* thorium diantimonide (P4/nmm): PET-OMat-S (machine-learned potential) volume per atom 30 Å³ per atom; vs lab value: volume 28.97 Å³/atom (diffraction)
* CsNC (Amm2), on the lattice of CsNO: LDA wavenumber of the lowest-lying optical phonon at the Brillouin zone centre (negative if imaginary) 134.1 cm^-1
* HfZr2SiO8 (P-4m2), keeping the HfZr2TiO8 lattice: PBEsol (remark: doubtful) hole effective mass m_h* harmonically averaged over directions 2.250 m_e
* TaNbW2O8 (Cmm2), +1% biaxial strain in the (010) plane: r²SCAN calculated VBM–CBM gap 0.0 eV
* PbSiGe2 (P3m1), -2.4% [1-100] uniaxial strain: PBEsol lattice parameter a 4.098 Å, c-axis lattice parameter 13.90 Å, mass per unit volume 6.151 g cm⁻³, avg. NN distance r_NN 2.480 Å, minimum distance from Si to its nearest neighbors 2.350 Å, longest center-to-vertex distance in the Si coordination polyhedron 2.685 Å
* PdIrAl4 (P4/mmm): SCAN DOS within ~0.2 eV of E_F 0.415 states/eV per atom
* Sr3ZrTi2O9 (P4/mmm), keeping the Ba3ZrTi2O9 lattice: PBE0 calculated E_g^dir 4.197 eV
* SnMgO2 (P4mm): rVV10 (remark: doubtful: the cell is unstable against strain in DFT) single-crystal elastic constant C11 98.21 GPa, single-crystal elastic constant C12 75.25 GPa, single-crystal elastic constant C13 8.00 GPa, single-crystal elastic constant C33 17.60 GPa, single-crystal elastic constant C44 -4.87 GPa
* BiPF10 (P-1): PBE+D3 CBM effective mass 1.73 m_e
* Zn5SSe3Te (Imm2), -0.8% (001) biaxial strain: PBE (remark: without LO-TO splitting) highest Γ-point phonon frequency 281 cm^-1
* Ga6Al2TeSe7 (P3m1), +0.5% (10-10) biaxial strain: r2SCAN+D3(BJ) c-axis lattice parameter 32.64 Å, mass per unit volume 4.694 g cm⁻³, avg. NN distance r_NN 2.462 Å, minimum distance from Al to its nearest neighbors 2.450 Å, longest center-to-vertex distance in the Al coordination polyhedron 2.484 Å, strain perpendicular to the (10-10) plane -0.179 %
* ScYAl2O6 (Fm-3m): rSCAN CBM effective mass 0.71 m_e
* KNaCoO2 (Cccm): r²SCAN calculated lowest unoccupied minus highest occupied band energy on the Brillouin-zone sampling grid (can exceed the band gap, 0 if smaller than 0.1 eV) 0.90 eV
* Cs6OCl4 (R-3c), +2% [0001] uniaxial strain: r²SCAN CBM effective mass 0.43 m_e
* zinc blende Si0.5Ge0.5 (F-43m): PET-MAD-S 1.6 (machine-learned potential) volume per atom 21 Å³ per atom
* lanthanum yttrium sulfide (P3m1): GW (G₀W₀@PBE) calculated E_g^dir 3.268 eV; vs lab value: LaYS3 (P21/m): band gap 2.0 eV (at an unstated temperature)